First-principles data

At the SG4 level, BaAu2SiS3Se [P1] shows a volume of 24 Å³/atom.
According to SevenNet-l3i5 (machine-learned potential), Pb5CdS3Te3 [P3m1] has a volume of 30 Å³/atom.
According to DFT-PBEsol, Ga6P4SbAs [C222] has a volume of 22 Å³/atom.
At the HSE06+D3 level, C2F6Se [P21/m] (remark: doubtful: two programs disagree under rev-vdW-DF2) shows a volume of 15 Å³/atom.
At the DFT-PBEsol level, MgRuIn [Amm2] (-1.2% biaxial strain in the (001) plane) shows a volume of 17 Å³/atom.
According to rVV10, C16F8I2 [P2_1/c] (at a pressure of 8 GPa) has a volume of 12 Å³/atom. Measurements on C16F8I2 (P21/c) at ambient pressure find a volume of 15.33 Å³/atom (123 K, diffraction).
According to DFT (LDA), In2Ga2PSb3 [P3m1] (at 2 GPa) has a volume of 28 Å³/atom.
According to DFT-PBEsol, Mg4Ta2Pd3Ir3 [P4/mmm] has a volume of 15 Å³/atom.
At the rVV10 level, C8H4Cl2N2 [C2/c] shows a volume of 12 Å³/atom. When it is measured, the volume is 12.25 Å³/atom (120 K, diffraction).
According to MACE-MPA-0 (machine-learned potential), Ag4Co3IrTe8 [R-3m] ((0001) biaxial strain, ε = -3%) has a volume of 24 Å³/atom.
At the DFT-r2SCAN level, Al4SnSiTe2 [I-4] ((001) biaxial strain, ε = -1%) shows a volume of 28 Å³/atom.
At the rVV10 level, C6H10Cl4N4Pd [P-1] shows a volume of 12 Å³/atom.